{"formula": "VPtSe₄ (vanadium platinum selenide)", "sg": "P2/m", "case": "at p = 1 GPa", "xc": "r2SCAN+rVV10", "calculated E_g [eV]": 0.00}
{"formula": "InPS4", "sg": "I-4", "xc": "GW (G₀W₀@PBE)", "calculated E_g [eV]": 3.52, "lab value": "band gap 3.44 eV"}